First-principles data

DFT (PBEsol) predicts that BaGaBO$_{3}$H$_{2}$ in P6$_{3}$/m, no. 176 (fixed BaGaBO$_{3}$F$_{2}$ cell) has a mean distance to the nearest neighbour of 1.700 Å and a mean distance from the H site to its first shell of neighbours of 1.739 Å. r2SCAN meta-GGA gives LaRu$_{2}$P$_{2}$ in I4/mmm, no. 139 (+1.2% (110) biaxial strain) a strain normal to the (110) plane of -0.475 %. DFT (PBEsol) gives La$_{2}$ScInO$_{6}$ in P2$_{1}$/c, no. 14 (+1.2% (001) biaxial strain) a lattice constant a of 5.736 Å, a lattice constant b of 5.924 Å, a lattice constant c of 9.867 Å, a density of 6.489 g/cm³, a mean distance to the nearest neighbour of 2.163 Å and a shortest distance from In to its first shell of neighbours of 2.157 Å. r2SCAN meta-GGA gives LiScZr$_{2}$O$_{6}$ in C2/m, no. 12 a hole mass (harmonic mean over directions) of 1.433 m_e. PBE+D3(BJ) predicts that CuBiSCl2 in Cmcm has a volume of 21.2 Å³/atom. When it is measured, the volume is 21.81 Å³/atom (diffraction). SevenNet-0 (machine-learned potential) predicts that Mg2SnGeO6 in R3 (-1% uniaxial strain along [11-20]) has an energy relative to the unstrained cell of 0.745 meV/atom and a uniaxial stress, positive in tension of -2.158 GPa. PBE+U predicts that Ba$_{2}$NiAl$_{3}$O$_{8}$ in P2$_{1}$, no. 4 has a formation energy of -2.97 eV/atom. DFT-LDA predicts that a sheet of Hg6Si2O7 (-2.4% uniaxial strain along a shortest lattice vector) has an electron affinity of 2.85 eV. PBE+D4 gives NaLiC$_{2}$ in Imm2, no. 44 (+1% (010) biaxial strain) a mean electron effective mass of 1.16 m_e. rev-vdW-DF2 predicts that SnSi2O6 in C222 (at 4 GPa) has a theoretical band gap of 3.31 eV. DFT (PBE) gives GeTaCSn in P3m1 a density of 8.552 g/cm³, a mean distance to the nearest neighbour of 2.232 Å, a lattice constant a of 3.357 Å, a lattice constant c of 7.644 Å and a mean distance from the Ta site to its first shell of neighbours of 2.035 Å. SevenNet-0 (machine-learned potential) gives TiTaNbC$_{3}$ in P-3m1, no. 164 (P = 4 GPa) a volume of 10.8 Å³/atom. DFT-LDA predicts that Hf3SnS8 in P-3m1 has a theoretical smallest direct gap of 1.468 eV. PBE+D3(BJ) gives ScNbP$_{2}$I$_{2}$ in P2/m, no. 10 a volume of 24.1 Å³/atom. HSE06@PBE gives MgZnCl4 in P-4m2 (-1% uniaxial strain along [110]) a theoretical smallest direct gap of 5.638 eV. DFT (PBEsol) gives Ag$_{3}$Cu$_{3}$Sn$_{2}$ in Pmm2, no. 25 (+0.75% (100) biaxial strain) a volume of 16.4 Å³/atom. DFT (PBE) gives Cu2O in Pn-3m (-1.5% uniaxial strain along [111]) a theoretical smallest direct gap of 0.544 eV. Measurements on unstrained Cu2O (cuprite, Pn-3m) find a band gap of 2.17 eV. PET-OMat-S (machine-learned potential) predicts that Ga$_{2}$AlAs$_{3}$ in Imm2, no. 44 (-0.8% (001) biaxial strain) has a volume of 23.5 Å³/atom. DFT (PBEsol) gives defect chalcopyrite zinc indium selenide (+1% (001) biaxial strain) (remark: doubtful: the pseudopotential, basis or grid may have caused an error) an energy relative to the unstrained cell of 2.078 meV/atom. DFT (PBE) predicts that Sc$_{2}$RuFeO$_{6}$ in R3, no. 146 has a density of states within about 0.2 eV of the Fermi level of 0.486 states/eV per atom, a spin polarisation near the Fermi level of 65.97 % and a largest spin moment on one atom of 3.823 μB. LDA (VWN) gives Ti$_{3}$IrSi$_{4}$ in Pm, no. 6 a density of states within about 0.2 eV of the Fermi level of 0.567 states/eV per atom. DFT (PBEsol) predicts that Ca2ZnN2 in I4/mmm (remark: doubtful) has a static dielectric constant of 15.5. DFT-LDA predicts that SnSi$_{3}$ in P3m1, no. 156 (fixed GeSi$_{3}$ cell) has a bulk modulus of 125 GPa. DFT (PBE) predicts that NbW in Pm-3m, no. 221 has a density of 13.56 g/cm³, a mean distance to the nearest neighbour of 2.802 Å, a lattice constant a of 3.236 Å and a mean distance from the W site to its 14 nearest neighbours of 2.988 Å.